Calculated properties

When delafossite CuGaO2 (R-3m) (at 2.5 GPa) is calculated with DFT-PBEsol (remark: doubtful), the average κ_L at room temperature is 30.70 W m-1 K-1, the lattice thermal conductivity κ_L along c at room temperature is 43.63 W m-1 K-1 and the directionally averaged lattice thermal conductivity at room temperature without isotope scattering is 31.23 W m-1 K-1.
Experiment gives unstrained YS (Fm-3m) a volume of 20.65 Å³/atom (diffraction). When rock-salt YS (Fm-3m) (+1.6% biaxial strain in the (001) plane) is calculated with DFT (r2SCAN), the V/N is 21.7 A^3/atom.